{"compound": "HfSiC2", "space_group": "P3m1", "method": "DFT (PBE)", "remark": "doubtful", "mean high-frequency relative permittivity": 13.83, "polarization-averaged long-wavelength refractive index": 3.719}
{"compound": "orthorhombic CuSeO4 (copper selenate)", "space_group": "Cmcm", "method": "DFT (PBEsol)", "cell parameter a [Å]": 5.495, "lattice constant b [Å]": 8.039, "lattice constant c [Å]": 6.483, "density ρ [g/cm^3]": 4.789, "nearest-neighbor distance averaged over all atoms [Å]": 1.721, "d_min(O–first shell) [Å]": 1.661}
{"compound": "monoclinic AlInN4Sc2", "space_group": "P2/m", "method": "DFT (PBE)", "remark": "doubtful", "hole effective mass (harmonic mean over directions) [m₀]": 0.462}
{"compound": "orthorhombic CoFe2Pt", "space_group": "Pmmm", "method": "RPBE", "remark": "doubtful: it relaxed to a cell whose proportions differ from the given one's by over 8%", "heat of formation [eV/atom]": -0.1}
{"compound": "trigonal Ge3Si", "space_group": "P3m1", "system": "-0.75% (0001) biaxial strain", "method": "GFN1-xTB (tight binding)", "volume [A^3/atom]": 23}
{"compound": "tetragonal magnesium fluoride", "system": "(001) biaxial strain, ε∥ = -3.6%, ε⊥ = 0", "expt.": "unstrained MgF2 (P42/mnm): static permittivity 5 (bulk value)", "method": "r2SCAN+D3(BJ)", "static k value": 5}
{"compound": "cubic LiPbI3 (lithium lead iodide)", "space_group": "Pm-3m", "method": "DFT (PBE)", "remark": "without LO-TO splitting", "maximum zone-center phonon frequency (no LO-TO splitting) [cm^-1]": 71}
{"compound": "LiH", "space_group": "Fm-3m", "system": "+0.8% uniaxial strain along [111]", "expt.": "unstrained LiH (Fm-3m): static permittivity 12.9", "method": "PBEsol+D3(BJ)", "static k value": 13}